Simulation summary

Cr2Ta2C3 (space group C2/m), +1% biaxial strain in the (010) plane
functional: GGA-PBEsol
volume: 10.8 Å³ per atom

TeSO6 (space group R-3)
functional: r2SCAN meta-GGA
volume: 9.5 Å³ per atom

η-AuSn4 (space group Ccce), +0.8% uniaxial strain along [100]
functional: GGA-PBEsol
volume: 24.9 Å³ per atom
observed: unstrained AuSn4 (Aea2): volume 24.84 Å³/atom (diffraction)

ZnAu₂Ba₂ (space group Immm, #71)
functional: r2SCAN meta-GGA
volume: 29.8 Å³ per atom

aluminum (space group I4/mmm, #139)
functional: vdW-DF3-opt1
volume: 17.2 Å³ per atom
observed: Al (Fm-3m): volume 16.60 Å³/atom (diffraction)

GaBP2 (space group P-4m2), -0.5% uniaxial strain along [001]
functional: WC
volume: 15.7 Å³ per atom

NbAuAl (space group P63/mmc)
functional: WC
volume: 16.5 Å³ per atom

ScMg3 (space group P63/mmc)
functional: DFT-LDA
volume: 21.4 Å³ per atom

Bi₂Si₂O₇ (space group C2/m, #12), at a pressure of 3 GPa
functional: optB88-vdW
volume: 13.8 Å³ per atom

Ga₄SiO₈ (space group C2/m, #12), (001) plane strained biaxially by +3%
functional: GGA-PBEsol
volume: 10.9 Å³ per atom

Ir₂VTaO₈ (space group Immm, #71), (001) plane strained biaxially by +0.5%
functional: GGA-PBEsol
volume: 10.8 Å³ per atom

Ni5Al3 (space group Cmmm), +3% biaxial strain in the (010) plane
functional: GGA-PBEsol
volume: 11.6 Å³ per atom

Sr2AuZn (space group Amm2)
functional: GGA-PBEsol
volume: 29.1 Å³ per atom

Sn₂HfS₆ (space group R3̄, #148), at a pressure of 2 GPa
functional: optB86b-vdW
volume: 21.7 Å³ per atom

gallium antimonide (space group Cmc2₁, #36)
functional: MACE-MPA-0 (machine-learned potential)
volume: 29.7 Å³ per atom

Hf2V (space group P4/nmm)
functional: PET-OMat-S (machine-learned potential)
volume: 19.4 Å³ per atom